[MS-B86bl] Rb2LiMnH6 [P-3m1]: volume = 16.0 Å³/atom
[PBEsol] CoIn3 [P4_2/mnm]: volume = 20.1 Å³/atom [measured: volume = 20.70 Å³/atom (diffraction)]
[optB88-vdW] IrSn [R-3m]: volume = 18.6 Å³/atom [measured: IrSn (P63/mmc): volume = 19.05 Å³/atom (diffraction)]
[EAM (force field)] Ta2WMo6 [C2/m]: volume = 16.1 Å³/atom
[HSE06] Sc4PtAg3 [P4/mmm]: volume = 19.6 Å³/atom
[r2SCAN] Nb5VCoAg [Pmm2]: volume = 16.4 Å³/atom
[r2SCAN] zinc(II) selenide (ZnSe): volume = 22.7 Å³/atom [measured: volume = 22.55 Å³/atom (diffraction)]
[PBEsol] kesterite Cu2ZnGeTe4, +1% uniaxial strain along [001]: volume = 26.8 Å³/atom
[HISS] calcium iridate (CaIrO3) [P6_322], +1.5% biaxial strain in the (0001) plane: volume = 13.7 Å³/atom [measured: unstrained CaIrO3 (Cmcm): volume = 11.34 Å³/atom (diffraction)]
[PBEsol] Nb5VCoAu [Pmm2]: volume = 16.0 Å³/atom
[PBEsol] LuCuO3 [Pm-3m]: volume = 10.3 Å³/atom
[PBEsol] Ti2Cu3 [I4/mmm], -0.5% biaxial strain in the (001) plane: volume = 13.3 Å³/atom [measured: unstrained Ti2Cu3 (I4/mmm): volume = 13.77 Å³/atom (diffraction)]
[PBEsol] FeIn2SnO6 [R-3], no spin: volume = 11.4 Å³/atom
[rev-vdW-DF2] WNb2S4Se2 [P3m1]: volume = 20.2 Å³/atom
[LDA] C8H10 [Pbca]: volume = 8.1 Å³/atom [measured: volume = 9.77 Å³/atom (150 K, diffraction)]
[HSE06] Ag7Pb3 [C2/m], at 2.5 GPa: volume = 20.4 Å³/atom
[rVV10] C13H10N4S5 [C2]: volume = 12.3 Å³/atom
[r2SCAN] Cd5ZnSSe5 [P3m1], -3% biaxial strain in the (0001) plane: volume = 26.3 Å³/atom
[optB88-vdW] W3Co2Al3 [P-62m]: volume = 14.5 Å³/atom
[r2SCAN] Y6IrO12 [R-3]: volume = 13.5 Å³/atom
[r2SCAN] HgSnN2 [I-42d]: volume = 16.2 Å³/atom
[MACE-MPA-0 (machine-learned potential)] FePd5Sb [P4/mmm], -1.5% uniaxial strain along [110]: volume = 16.7 Å³/atom
[SevenNet-0 (machine-learned potential)] CsGaCl3 [Pm-3m], started as Pm-3m: volume = 28.4 Å³/atom
[r2SCAN-L] Sc2SnSb [Cmcm]: volume = 24.6 Å³/atom